Calculated properties

At the EAM (force field) level, titanium monoaluminide (TiAl) [P-3m1] (remark: doubtful: it relaxed to a cell whose proportions differ from the given one's by over 8%; without LO-TO splitting) shows a highest zone-center phonon of 274 cm-1.
According to DFT-PBEsol, rhombohedral germanium(II) telluride (-1% biaxial strain parallel to (0001)) has an elastic constant C33 of 56.53 GPa, an elastic constant C44 of 45.59 GPa, an energy relative to the unstrained cell of 1.728 meV/atom, a mean in-plane stress, positive in tension of -1.053 GPa, a Poisson's ratio (Hill average) of 0.196 and a longitudinal speed of sound in a polycrystal of 3.792 km/s. Measurements on unstrained GeTe (R3m) find a Poisson's ratio of 0.27 (resonant ultrasound spectroscopy at room temperature) and a longitudinal speed of sound of 2.98 km/s (polycrystal, 300 K, resonant ultrasound).
According to PET-OMat-S (machine-learned potential), TiSi2C3 [P3m1] (-0.75% biaxial strain parallel to (0001)) has a volume of 11.3 Å³/atom.
At the DFT (LDA) level, diplatinum silicide (Pt2Si) [I4/mmm] (shear strain of +3.38% between the [100] and [001] directions) shows a density of states within about 0.2 eV of the Fermi level of 0.240 states/eV per atom, a mean Fermi velocity of 10.85 10⁵ m/s, a Drude plasma energy (mean over directions) of 7.334 eV, a resistivity times mean free path, ρλ (mean over directions) of 10.83 10⁻¹⁶ Ω m², an energy relative to the unstrained cell of 3.168 meV/atom and a shear stress of 1.960 GPa.
According to PET-OMAD-S (machine-learned potential), ScLa3As4 [Pm-3m] has a volume of 27.0 Å³/atom.
At the DFT-PBEsol level, ScInCu2O4 [R-3m] (remark: doubtful) shows a mean electronic relative permittivity of 5.776, a mean lattice thermal conductivity at 300 K of 15.13 W/(m K), a lattice thermal conductivity across the c axis at 300 K of 16.56 W/(m K), a lattice thermal conductivity along the c axis at 300 K of 12.26 W/(m K), a mean lattice thermal conductivity at 300 K with a single isotope of each element of 15.38 W/(m K) and a long-wavelength refractive index (mean over directions) of 2.403.
At the DFT (r2SCAN) level, potassium iodide (KI) [Pm-3m] shows a hole mass (harmonic mean over directions) of 0.852 m_e.
At the PET-OMat-S (machine-learned potential) level, ordered In0.5Ga0.5N [P-4m2] shows a volume of 13.8 Å³/atom.